With DFT (PBE), we obtain for ordered Mg₀.₆₂₅Zn₀.₃₇₅O (R3m, #160) ((0001) plane strained biaxially by -1%) an energy relative to the unstrained cell of 2.450 meV/atom and a mean in-plane stress, positive in tension of -3.707 GPa.
Calculations on B1 zirconium(IV) carbide with PET-OMAD-S (machine-learned potential) yield a bulk modulus of 229 GPa. Experimentally, it has a bulk modulus of 226 GPa (initial value from lattice parameter compression, shock-based marker pressure scale, high-pressure X-ray diffraction).
With DFT (PBE), we obtain for MnFe3 (P-6m2) (remark: doubtful) an energy relative to the Cmmm structure of -76.11 meV/atom.
Calculations on ordered InSe₀.₁₂₅S₀.₁₂₅Te₀.₇₅ (Cmm2, #35) with PET-MAD-S 1.6 (machine-learned potential) yield a volume of 31.8 Å³ per atom.
With LAK, we obtain for ordered Sn₁.₅Si₀.₅Pb (Cm, #8) a density of states within about 0.2 eV of the Fermi level of 0.145 states/eV per atom.
Calculations on In3 P1 Sb2 (P3m1, #156) with DFT (PBEsol) yield a lattice constant a of 4.459 Å, a lattice constant c of 10.96 Å, a density of 5.447 g/cm³ and a mean distance to the nearest neighbour of 2.682 Å.
Calculations on Sn3ZrPtS7 (I4mm) with r2SCAN meta-GGA yield a density of states within about 0.4 eV of the Fermi level of 0.195 states/eV per atom.
Calculations on Mn1 O2 S1 Sr1 (P4/mmm, #123) with DFT-LDA yield a density of states within about 0.4 eV of the Fermi level of 0.349 states/eV per atom and a largest spin moment on one atom of 2.337 μB.
With DFT (PBEsol), we obtain for ordered In₀.₆₂₅Al₀.₃₇₅P (R3m, #160) (R3m-ordered, unlike-pair fraction 12%) a density of 3.992 g/cm³, a mean distance to the nearest neighbour of 2.452 Å, a lattice constant a of 4.046 Å and a lattice constant c of 79.45 Å.
Calculations on B2 C4 Gd3 Ru8 (Fmmm, #69) with PBE+U yield a net moment of 1.25 μB per atom.
Calculations on Cu3Au-type ZnPt₃ with PET-OMat-S (machine-learned potential) yield a volume of 15.1 Å³ per atom. As measured, it has a volume of 14.75 Å³/atom (diffraction).
Calculations on B2 Ca1 O6 V1 (P1̄, #2) with r2SCAN meta-GGA yield a net moment of 0.10 μB per atom.
With PBE+D3(BJ), we obtain for c-boron monophosphide (under uniaxial strain of -0.5% in the [111] direction) a static permittivity of 9.3. Experimentally, unstrained BP (cubic, F-43m) has a static permittivity of 11 (298 K).
With DFT (PBE), we obtain for Al2 La1 O6 Y1 (I4̄2m, #121) ((100) plane strained biaxially by +1%) a mean electron mass of 0.64 electron masses.
With DFT (PBEsol), we obtain for Ir1 Pd2 Ti1 (Fm3̄m, #225) a density of 12.75 g/cm³, a mean distance to the nearest neighbour of 2.675 Å, a lattice constant a of 6.179 Å and a mean distance from the Ir site to its 8 nearest neighbours of 2.675 Å.
With DFT (PBEsol), we obtain for Ag4 Cu1 Ni1 Sn2 (Pm, #6) (under biaxial strain of -3.6% in the (010) plane, other dimensions fixed) a density of states within about 0.2 eV of the Fermi level of 0.349 states/eV per atom, an energy relative to the unstrained cell of 38.18 meV/atom and a mean in-plane stress, positive in tension of -11.32 GPa.